formula	symmetry	theory	result	measured
UPt3	Pm-3m	DFT-r2SCAN	calculated E_gap 0.0 eV	UPt3 (P63/mmc): band gap 0 eV (a metal, no gap)
BeGe2P2	P-4m2, no. 115	r2SCAN+rVV10	heat of formation -0.2 eV/atom	-
CuFeHf2O6	P-1, no. 2	r2SCAN+U	net spin moment 0.0 μB/atom	-
FeVO4	P-421m, no. 113	a test of r2SCAN+U's magnetic order (no splitting calculated)	mean altermagnetic spin-splitting energy calculated with the HSE06 hybrid functional 0.000 eV	-